| crystal | space group | system | functional | remark | result | observed |
|---|---|---|---|---|---|---|
| orthorhombic Ti₃TaNb₂W₃Al₃ | Imm2, no. 44 | +1% (001) biaxial strain | GGA-PBEsol | - | ΔE vs. the undeformed cell 1.565 meV atom⁻¹; mean in-plane stress σ∥ (positive = tensile) 1.608 GPa | - |
| trigonal Cs₃KMoWO₈ | P3m1, no. 156 | - | rSCAN | doubtful: it includes the strain energy of another functional's geometry | formation energy from the elements -2.33 eV atom⁻¹ | - |
| 4H-ZnS | P6₃mc, no. 186 | - | Stillinger-Weber (force field) | - | volume 19.8 A^3/atom | volume = 19.81 Å³/atom (4-layer polytype, diffraction) |
| tetragonal ScAgO | P4/nmm, no. 129 | - | GGA-PBEsol | - | formation energy from the elements -2.00 eV atom⁻¹ | - |
| orthorhombic KCN | Pmmn, no. 59 | applied [001]–[100] shear of +6.75% | GGA-PBEsol | - | static dielectric constant 4.9 | unstrained KCN (Fm-3m): static permittivity = 6.15 (298 K, at 2 MHz) |
| rhombohedral SbInSe₃ | R3c, no. 161 | - | vdW-DF | - | formation energy from the elements -0.36 eV atom⁻¹ | - |
| orthorhombic ordered MoSn₁.₅Ge₀.₅ | Fmm2, no. 42 | - | PET-OMat-S (machine-learned potential) | without LO-TO splitting | ω_max(Γ) 238 1/cm | - |
| orthorhombic W₂SiC | Imm2, no. 44 | - | r²SCAN+SOC | - | volume 12.8 A^3/atom | - |
| CsNa2Bi | Pmmn | - | LDA | - | volume 37.2 A^3/atom | - |
| hexagonal LiBaAs | P-6m2, no. 187 | - | r²SCAN | - | volume 27.4 A^3/atom | - |
| trigonal CsRbCd₂As₂ | P-3m1, no. 164 | - | r²SCAN | - | lowest optical-branch frequency at the BZ center (negative for an imaginary mode) 37.61 1/cm | - |
| Sr | Im-3m | - | PET-OMAD-S (machine-learned potential) | - | Hill shear modulus 8.05 GPa; E_Hill 19.63 GPa; ΔE vs. FCC 5.16 meV atom⁻¹; ν_VRH 0.218 | Sr (Fm-3m): shear modulus = 6.08 GPa; Sr (fcc, Fm-3m): Poisson's ratio = 0.28 (polycrystal); Sr (α (A1), Fm-3m): Young's modulus = 15.7 GPa (298 K) |
| rhombohedral LiYSSe | R3m, no. 160 | - | r²SCAN | - | volume 21.7 A^3/atom | - |
| triclinic Ni₃V₂O₈ | P-1, no. 2 | - | CHGNet 0.3.0 (machine-learned potential) | without LO-TO splitting | ω_max(Γ) 811 1/cm | Ni3V2O8 (orthorhombic Kagome-staircase, Cmce): highest zone-centre phonon = 885 cm⁻¹ (powder, 300 K, FTIR transmission) |
| tetragonal Rb₂TiCl₄Br₂ | I4/mmm, no. 139 | +2.4% (001) biaxial strain | HSE06 | without LO-TO splitting | ω_max(Γ) 332 1/cm | - |
| rhombohedral BaLa₂Pt | R3m, no. 160 | - | rev-vdW-DF2 | - | density of electronic states g(E) within roughly 0.2 eV on either side of the Fermi level 1.417 states/eV per atom; Fermi-surface average of vF 1.616 10⁵ m/s | - |
| orthorhombic BaSrI₂Br₂ | Pmn2₁, no. 31 | - | rev-vdW-DF2 | - | electron band mass 0.52 m_e | - |
| cubic CaCu₄Sn | F-43m, no. 216 | - | GGA-PBEsol | - | lowest optical-branch frequency at the BZ center (negative for an imaginary mode) 100.8 1/cm | - |
| cubic Mo | Im-3m, no. 229 | +1% axial strain in the [110] direction | HSE06 | - | calculated Eg 0.00 eV | unstrained Mo (Im-3m): band gap = 0 eV (a metal, no gap) |
| Mg3CuS3Se | Cm | - | r²SCAN | - | formation energy from the elements -1.19 eV atom⁻¹ | - |
| monoclinic CsRbH₂S₂ | Pm, no. 6 | +1.5% (100) biaxial strain | TASK | - | calculated Eg 5.55 eV | - |
| tetragonal ZnHfN₂ | I-42d, no. 122 | - | PET-OMat-S (machine-learned potential) | - | volume 13.8 A^3/atom | - |
| stannite Cu₂CdSnSe₄ | - | - | PET-OMAD-S (machine-learned potential) | without LO-TO splitting | ω_max(Γ) 222 1/cm | - |
| trigonal Pt₂Ag | P-3m1, no. 164 | - | LDA | - | density of electronic states g(E) within roughly 0.2 eV on either side of the Fermi level 1.015 states/eV per atom; Fermi-surface average of vF 4.548 10⁵ m/s | - |
| wurtzite SiC | - | +0.75% (11-20) biaxial strain | TASK | - | calculated minimum direct band gap 5.075 eV | unstrained SiC (cubic, F-43m): smallest direct gap = 6.0 eV (300 K) |
| orthorhombic NbAuLi | Cmme, no. 67 | at a pressure of 3 GPa | GGA-PBEsol | - | volume 15.6 A^3/atom | - |
| trigonal BaSi₂ | P-3m1, no. 164 | -1.6% axial strain in the [11-20] direction | LDA | - | density of electronic states g(E) within roughly 0.2 eV on either side of the Fermi level 0.345 states/eV per atom; Fermi-surface average of vF 6.047 10⁵ m/s; ΔE vs. the undeformed cell 1.669 meV atom⁻¹; σ (uniaxial, tension positive) -1.538 GPa | - |
| TeS2 | R-3m | -1% biaxial strain in the (0001) plane | rVV10 | - | calculated Eg 0.31 eV | - |
| C40 VSi₂ | - | applied [11-20]–[1-100] shear of +2.25% | SOGGA | - | density of electronic states g(E) within roughly 0.2 eV on either side of the Fermi level 0.587 states/eV per atom; ΔE vs. the undeformed cell 3.445 meV atom⁻¹; shear stress 3.952 GPa | - |
| trigonal B₃GaP₄ | P3m1, no. 156 | - | r²SCAN+D4 | - | density of electronic states g(E) within roughly 0.2 eV on either side of the Fermi level 0.058 states/eV per atom | - |
| tetragonal Fe₆GaGe | P4/mmm, no. 123 | - | GGA-PBEsol | - | density of electronic states g(E) within roughly 0.2 eV on either side of the Fermi level 0.521 states/eV per atom; spin polarization near EF -58.86 %; Hill shear modulus 85.16 GPa; E_Hill 224.6 GPa; elastic constant C11 263.8 GPa; elastic constant C12 178.3 GPa | - |
| rhombohedral InAl₄Sb₃As₂ | R3m, no. 160 | - | mTASK | - | electron band mass 0.16 m_e | - |